Task: estimate the r²SCAN+U+rVV10 result for ScMoO2 [C2/c, #15].
Answer: largest atomic moment 2.10 μB, magnetisation 0.00 T and lead of parallel spins over the best other order -576 meV per magnetic atom

Q: What does r²SCAN+U give for KNa2FeO3 [Pnma, #62]?
A: The largest atomic moment is 3.65 μB, the magnetisation is 0.00 T and the lead of parallel spins over the best other order is -164 meV per magnetic atom.

Q: What does DFT-r2SCAN give for Pr2Fe2Si2C [C2/m, #12] (remark: 4f moments left out)?
A: The largest atomic moment is 1.64 μB, the magnetisation is 0.00 T, the size of the spin polarisation at Fermi level is 0.00 % and the lead of parallel spins over the best other order is -77 meV per magnetic atom.

Task: estimate the r²SCAN+U result for La2NiO4 [Cmce].
Answer: largest atomic moment 1.61 μB, magnetisation 0.00 T and lead of parallel spins over the best other order -120 meV per magnetic atom
Measurements on it find an ordered moment of 1.7 μB (for Ni, roughly, by neutron diffraction).

Q: What does DFT-r2SCAN give for spinel CdCr2Se4?
A: The largest atomic moment is 2.96 μB, the magnetisation is 0.44 T and the lead of parallel spins over the best other order is 17 meV per magnetic atom.
When it is measured, the saturation magnetisation is 0.448 T (spinel, 4.2 K).

Q: What does r²SCAN+U give for heterosite FePO4?
A: The largest atomic moment is 3.97 μB, the magnetisation is 0.00 T and the lead of parallel spins over the best other order is -56 meV per magnetic atom.
As measured, FePO4 (Pnma) has an ordered moment of 4.15 μB (for Fe, at 2 K, by neutron diffraction, on a powder).

Q: What does DFT-r2SCAN give for D019 Ni3In?
A: The largest atomic moment is 0.43 μB, the magnetisation is 0.00 T, the size of the spin polarisation at Fermi level is 0.00 % and the lead of parallel spins over the best other order is -5 meV per magnetic atom.

Q: What does DFT-r2SCAN give for CaLaCoNbO6 [P21, #4]?
A: The largest atomic moment is 2.56 μB, the magnetisation is 0.00 T and the lead of parallel spins over the best other order is -8 meV per magnetic atom.

Task: estimate the DFT-r2SCAN result for Fe4Al3 [I4/mmm].
Answer: largest atomic moment 2.69 μB, magnetisation 0.00 T, size of the spin polarisation at Fermi level 0.00 % and lead of parallel spins over the best other order -14 meV per magnetic atom

Q: What does DFT-r2SCAN give for Co13Ir2 [P-1, #2]?
A: The largest atomic moment is 2.02 μB, the magnetisation is 1.78 T, the size of the spin polarisation at Fermi level is 60 % and the lead of parallel spins over the best other order is 55 meV per magnetic atom.

Q: What does DFT-r2SCAN give for YCo3Ni2 [P6/mmm, #191]?
A: The largest atomic moment is 1.87 μB, the magnetisation is 0.82 T, the size of the spin polarisation at Fermi level is 68 % and the lead of parallel spins over the best other order is 26 meV per magnetic atom.

Q: What does DFT-HSE06 give for ilmenite FeTiO3 [R-3]?
A: The largest atomic moment is 3.45 μB, the magnetisation is 0.00 T and the lead of parallel spins over the best other order is -8 meV per magnetic atom.
As measured, it has an ordered moment of 4 μB (for Fe, approximate, neutron diffraction).

Q: What does DFT-r2SCAN give for Ba3AlO [Pm-3m]?
A: The largest atomic moment is 0.33 μB, the magnetisation is 0.05 T, the size of the spin polarisation at Fermi level is 42 % and the lead of parallel spins over the best other order is 18 meV per magnetic atom.

Task: estimate the DFT-r2SCAN result for V3Si2O8 [P21/c] (remark: the magnetic order is undecided).
Answer: largest atomic moment 1.89 μB, magnetisation 0.58 T and lead of parallel spins over the best other order 2 meV per magnetic atom

Q: What does DFT-r2SCAN give for Ta6Co16Si7 G phase (remark: the magnetic order is undecided)?
A: The largest atomic moment is 1.11 μB, the magnetisation is 0.00 T, the size of the spin polarisation at Fermi level is 0.00 % and the lead of parallel spins over the best other order is -9 meV per magnetic atom.

Task: estimate the r²SCAN+U result for BaMn2O4 [Pbcm, #57].
Answer: largest atomic moment 3.24 μB, magnetisation 0.00 T and lead of parallel spins over the best other order -56 meV per magnetic atom

Task: estimate the DFT-r2SCAN result for Y2MnCrO6 [P21/c, #14].
Answer: largest atomic moment 3.26 μB, magnetisation 0.00 T and lead of parallel spins over the best other order -14 meV per magnetic atom

Task: estimate the DFT-r2SCAN result for Mn5Fe [Cmmm, #65].
Answer: largest atomic moment 3.53 μB, magnetisation 0.00 T, size of the spin polarisation at Fermi level 0.00 % and lead of parallel spins over the best other order -181 meV per magnetic atom

Task: estimate the DFT-r2SCAN result for Mn4N3 [I4/mmm].
Answer: largest atomic moment 3.34 μB, magnetisation 0.124 T and size of the spin polarisation at Fermi level 46 %

Task: estimate the r²SCAN+U result for laihunite (Fe3Si2O8).
Answer: largest atomic moment 3.98 μB, magnetisation 0.00 T and lead of parallel spins over the best other order -69 meV per magnetic atom

Q: What does OFR2 give for FePd5 [Cmmm, #65]?
A: The largest atomic moment is 3.43 μB, the magnetisation is 0.69 T, the size of the spin polarisation at Fermi level is 47 % and the lead of parallel spins over the best other order is 39.7 meV per magnetic atom.

Q: What does r²SCAN+U give for Li5Ni5Sn2O12 [C2, #5]?
A: The largest atomic moment is 1.67 μB, the magnetisation is 0.00 T and the lead of parallel spins over the best other order is -22 meV per magnetic atom.

Q: What does DFT-r2SCAN give for MnGa2 [P-1, #2]?
A: The largest atomic moment is 3.47 μB, the magnetisation is 0.00 T, the size of the spin polarisation at Fermi level is 0.00 % and the lead of parallel spins over the best other order is -178 meV per magnetic atom.

Task: estimate the DFT-r2SCAN result for V2Al [Fmmm, #69] (remark: the magnetic order is undecided).
Answer: largest atomic moment 0.52 μB, magnetisation 0.00 T, size of the spin polarisation at Fermi level 0.00 % and lead of parallel spins over the best other order -1 meV per magnetic atom